Calculations on AgGaTe2 (P3m1) (lattice parameters set to InGaTe2 values) with revTPSS yield a density of states within about 0.2 eV of the Fermi level of 0.738 states/eV per atom.
Calculations on Sr4Zn (Pm-3m) with DFT (PBEsol) yield a lowest optical phonon at the zone centre (negative if imaginary) of 35.61 cm⁻¹, an electron-phonon coupling constant λ of 0.589 and an electrons' mean free path at 300 K of 5.944 nm.
With HSE06 hybrid DFT, we obtain for Mg3Zn2O5 (C2/m) (+0.75% equibiaxial strain in (010)) a lattice constant a of 10.00 Å, a lattice constant b of 2.981 Å, a lattice constant c of 7.380 Å, a density of 4.920 g/cm³, a mean distance to the nearest neighbour of 2.114 Å and a shortest distance from Mg to its first shell of neighbours of 2.106 Å.
With DFT (PBEsol), we obtain for LiNbO3-type ZnTiO3 (R3c) (-1.6% strain applied along the [1-100] axis) a volume of 10.1 Å³/atom.
With DFT-LDA, we obtain for Ta5W (P-3m1) (at 16 GPa) a density of states within about 0.2 eV of the Fermi level of 0.968 states/eV per atom.
Calculations on Li2TlBiO4 (I-42m) with HSE06 hybrid DFT (remark: without LO-TO splitting) yield a highest zone-center phonon of 516 cm-1.
With HSE06 hybrid DFT, we obtain for BeZn3S2TeSe (Amm2) a theoretical band gap of 2.48 eV.
Calculations on Sc2N (R-3m) with r2SCAN+SOC yield a volume of 16.0 Å³/atom.
With HISS, we obtain for Cd4Zn3S5Te2 (R3m) (-1% equibiaxial strain in (0001)) a theoretical smallest direct gap of 0.730 eV, an energy relative to the unstrained cell of 1.707 meV/atom and a mean in-plane stress, positive in tension of -1.102 GPa.
Calculations on MoSi2-type Ti2Pd (I4/mmm) (-2.25% strain applied along the [100] axis) with MS1 yield a density of states within about 0.2 eV of the Fermi level of 0.620 states/eV per atom, a mean Fermi velocity of 4.299 10⁵ m/s, an energy relative to the unstrained cell of 3.974 meV/atom and a uniaxial stress, positive in tension of -3.580 GPa.
Calculations on LuZr3In2 (P-3m1) with HSEsol yield a density of states within about 0.2 eV of the Fermi level of 0.666 states/eV per atom, a shear modulus (Hill average) of 52.47 GPa, a Young's modulus (Hill average) of 133.2 GPa, an elastic constant C11 of 179.8 GPa, an elastic constant C12 of 91.90 GPa and an elastic constant C13 of 39.92 GPa.
With HSE06 hybrid DFT, we obtain for TiVSi (P4/nmm) (-2% uniaxial strain along [100]) a theoretical band gap of 0.00 eV.
Calculations on SnSiGe2 (P-4m2) (-2.25% biaxial strain in the (001) plane, other dimensions held) with HSE06 hybrid DFT yield a theoretical smallest direct gap of 0.951 eV.
With r2SCAN+D3(BJ)-ATM, we obtain for NaBC (P63/mmc) (-1.5% equibiaxial strain in (0001)) (remark: doubtful) a mean electronic relative permittivity of 7.673 and a long-wavelength refractive index (mean over directions) of 2.770.
Calculations on Zr3S3Se2Te (Cm) with r2SCAN+D3(BJ) yield a formation energy of -1.63 eV/atom.
With r2SCAN meta-GGA, we obtain for L12 TaCo3 (Pm-3m) a volume of 11.7 Å³/atom. In experiments on it, the volume is 12.36 Å³/atom (diffraction).
Calculations on AuLiCu2 (P4/mmm) with HISS yield a volume of 13.5 Å³/atom.
With DFT-LDA, we obtain for Al3P2As (I-4m2) (remark: doubtful) an electron effective mass of 0.32 m_e.
With evGW0@r2SCAN, we obtain for CsRbLi2HfSe4 (P2) a theoretical band gap of 4.57 eV.
With DFT (PBEsol), we obtain for AuInS2 (R-3m) a theoretical band gap of 0.77 eV.
With DFT (PBEsol), we obtain for Mg3ZnSe4 (R-3m) an elastic Debye temperature of 358.9 K.
Calculations on CoPdCu2N (P4/mmm) (-3% equibiaxial strain in (001)) with r2SCAN meta-GGA (remark: doubtful) yield a density of states within about 0.2 eV of the Fermi level of 0.351 states/eV per atom.
With r2SCAN meta-GGA, we obtain for CsTlIn2Cl4 (P2/m) a lowest optical phonon at the zone centre (negative if imaginary) of -73.65 cm⁻¹, a mean electronic relative permittivity of 3.770 and a long-wavelength refractive index (mean over directions) of 1.942.
Calculations on Ti2WAl3 (Cmmm) with PET-OMAD-S (machine-learned potential) yield a bulk modulus of 133 GPa.